DFT results

compound & space group & case & theory & remark & result & expt. \\
\hline
PbIrF$_{6}$ & R-3 & - & SevenNet-l3i5 (machine-learned potential) & - & shear modulus (Hill average) 8.77 GPa; Young's modulus (Hill average) 21.42 GPa; elastic constant C11 21.87 GPa; elastic constant C12 0.40 GPa; elastic constant C13 13.51 GPa; elastic constant C33 34.42 GPa & - \\
BaAgGa3 & I4mm & +0.8% biaxial strain in the (001) plane & HSE06 & without LO-TO splitting & highest zone-center phonon 162 cm-1 & - \\
Si3MoRu2 & P4/mmm & - & r²SCAN & - & lattice constant a 2.933 Å; lattice constant c 8.955 Å; density 8.243 g/cm³; mean distance to the nearest neighbour 2.544 Å; mean distance from Si to its 8 nearest neighbours 2.555 Å & - \\
In$_{4}$AlAsSb$_{4}$ & R3m & - & AM05 & - & formation energy -0.1 eV/atom & - \\
HfSiGe$_{2}$O$_{8}$ & Cmmm & - & r²SCAN+SOC & - & hole mass (harmonic mean over directions) 1.770 m_e & - \\
magnesium difluoride & Pa-3 & - & GGA-PBEsol & - & shear modulus (Hill average) 59.62 GPa; Young's modulus (Hill average) 151.9 GPa; energy relative to the rutile structure 54.12 meV/atom; Poisson's ratio (Hill average) 0.274; longitudinal speed of sound in a polycrystal 7.465 km/s & MgF2 (P42/mnm): shear modulus = 54.7 GPa; MgF2 (rutile, P42/mnm): longitudinal speed of sound = 7.41 km/s (polycrystal, 298 K, ultrasonic pulse); MgF2 (tetragonal, P42/mnm): Young's modulus = 138.5 GPa, Poisson's ratio = 0.271 \\
cubic antiperovskite Sr$_{3}$SnO & - & +2.4% biaxial strain in the (001) plane, other dimensions held & LDA & - & lowest optical phonon at the zone centre (negative if imaginary) 76.27 cm⁻¹ & - \\
BaSrLa4Ca2O10 & I422 & - & r²SCAN+D3(BJ)-ATM & without LO-TO splitting & highest zone-center phonon 621 cm-1 & - \\
NaHgBiS$_{4}$ & I-4 & - & GGA-PBEsol & without LO-TO splitting & highest zone-center phonon 315 cm-1 & - \\
Cs$_{2}$PdH$_{6}$ & Fm-3m & - & r²SCAN+D3(BJ)-ATM & - & static dielectric constant 5 & - \\
wurtzite MgO & P63mc & - & GGA-PBEsol & - & mean lattice thermal conductivity at 300 K 95.62 W/(m K); lattice thermal conductivity across the c axis at 300 K 86.41 W/(m K); lattice thermal conductivity along the c axis at 300 K 114.1 W/(m K); mean lattice thermal conductivity at 300 K with a single isotope of each element 105.0 W/(m K) & MgO (Fm-3m): thermal conductivity = 40 W/(m K) (ceramic, 298 K, approximate typical value, dense, fine-grained), thermal conductivity = 52 W/(m K) (300 K, handbook value), thermal conductivity = 60 W/(m K) (295 K) \\
Cu$_{2}$Al$_{3}$ & P-3m1 & +1.2% shear strain between [11-20] and [0001] & LDA & - & calculated band gap 0.0 eV & - \\
Zr$_{2}$S & P-3m1 & - & r²SCAN & doubtful: two programs disagree under PBEsol & mean distance to the nearest neighbour 2.587 Å; lattice constant c 5.661 Å; mean distance from the Zr site to its 3 nearest neighbours 2.587 Å & - \\
Zr$_{2}$Nb$_{2}$CN & P2/m & - & HSEsol & - & calculated band gap 0.0 eV & - \\
ordered Mg$_{0.5}$Zn$_{0.5}$O & R3m & -2% biaxial strain in the (0001) plane & LDA & - & energy relative to the unstrained cell 8.648 meV/atom; mean in-plane stress, positive in tension -5.545 GPa & - \\
BaCuSn2 & R-3m & - & GAM & - & volume 30 Å³/atom & - \\
AlPSnS & P3m1 & - & HSE06+D3 & - & calculated smallest direct gap 1.822 eV & - \\
VNb2Mo5 & I4/mmm & - & r²SCAN & - & volume 16 Å³/atom & - \\
Ti2Si & I4/mcm & - & SevenNet-l3i5 (machine-learned potential) & - & volume 16 Å³/atom & - \\
ZnIn$_{2}$GeO$_{6}$ & P-3m1 & - & LDA & - & volume 12 Å³/atom & - \\
dinickel boride & I4/mcm & - & HSE06 & - & density of states within about 0.2 eV of the Fermi level 0.373 states/eV per atom & - \\
Zn2As3Br & C2/c & - & HSE06 & - & calculated band gap 2.0 eV & - \\
FeMn$_{3}$Al$_{4}$ & P4/mmm & - & SCAN & - & calculated band gap 0.0 eV & - \\
ordered Ga$_{0.4}$Al$_{0.6}$Sb & R3m & - & GGA-PBEsol & - & volume 29 Å³/atom & - \\